Computed values

According to DFT-HSE06, UO2 (Fm-3m) has a calculated E$_{g}$ (direct) of 2.44 eV and a calculated density of 11.03 g/cm^3. Measurements on UO2 (Fm-3m) find a band gap of 2.0 eV (fluorite) and a density of 10.96 g/cm³ (face-centred cubic). At the DFT-r2SCAN level, ZnTa2S4 (Pnnm) shows a calculated density of 7.58 g/cm^3, an E$_{hull}$ (compound itself excluded from the hull) of 48 meV atom⁻¹ and an atomization energy per atom of 5.27 eV/atom. According to DFT-PBE, Cu$_{2}$MgZrSe$_{4}$ (I$\bar{4}$2m) has an E$_{f}$ of -0.8 eV/atom. According to HSEsol, half-Heusler LiMgSb (F-43m) has a calculated energy band gap of 1.6 eV.